First-principles data

Task: estimate the HSE06 result for cuprite (cuprous oxide) (under an applied pressure of 4 GPa).
Answer: theoretical lowest direct band-gap energy E_dir 2.144 eV
Experimentally, Cu2O (Pn-3m) at ambient pressure has a band gap of 2.1 eV (298 K).

Q: What does SevenNet-0 (machine-learned potential) give for ordered Sr₀.₅Ca₀.₅RuO₃ in I4̄2m, no. 121 (+2% uniaxial strain parallel to [100])?
A: The E_strained − E_unstrained is 1.585 meV per atom and the σ (uniaxial, tension positive) is 2.077 GPa.

Task: estimate the MACE-MPA-0 (machine-learned potential) result for Ag₃Cu₃Ga₂ in P6̄m2, no. 187.
Answer: volume 15.3 Å³/atom

Q: What does PBE give for Zr3Ni5Si8 in Pmm2 (at 2 GPa)?
A: The unit-cell parameter a is 3.867 Å, the lattice constant b is 6.884 Å, the lattice parameter c is 8.350 Å, the calculated density is 5.916 g/cm3, the average distance from each atom to its closest neighbor is 2.452 Å and the average distance from the Ni site to its first coordination shell is 2.594 Å.

Q: What does rev-vdW-DF2 give for Co₆ZrSnGe₅ in P6̄m2, no. 187?
A: The theoretical band gap is 0.00 eV.

Task: estimate the PBE result for LaLuO3 in P3m1 (+1.6% uniaxial strain along [0001], other dimensions held) (remark: doubtful).
Answer: average distance from each atom to its closest neighbor 2.286 Å and shortest bond length from O to its first coordination sphere 2.155 Å

Task: estimate the mBJ+SOC result for ordered Sn₀.₂₅Si₀.₇₅C in P4̄3m, no. 215 (biaxially strained by -1% in the (111) plane).
Answer: me* 0.47 mₑ

Task: estimate the r²SCAN result for SrRu₂Mn₂O₉ in Cmcm, no. 63.
Answer: largest atomic spin magnetic moment 4.060 Bohr magnetons

Task: estimate the PBE result for Mg₃CdZn₂Te₆ in P3m1, no. 156.
Answer: theoretical band gap 1.19 eV

Q: What does PW91 give for face-centered cubic rhodium?
A: The volume is 14.2 Å³/atom.
Experimentally, Rh (Fm-3m) has a volume of 13.75 Å³/atom (diffraction).

Task: estimate the PBE result for ordered W₀.₁₂₅Mo₀.₈₇₅N in P3m1, no. 156 (ε_biax = -4.5% in the (0001) plane, all other strains zero).
Answer: near-Fermi-level density of states (DOS, window half-width ≈ 0.4 eV) 0.454 states/eV per atom, E_strained − E_unstrained 109.7 meV per atom and average in-plane stress (tensile positive) -40.39 GPa

Task: estimate the LDA result for CsKSiF₆ in F4̄3m, no. 216 (+0.75% uniaxial strain parallel to [110]).
Answer: theoretical lowest direct band-gap energy E_dir 6.888 eV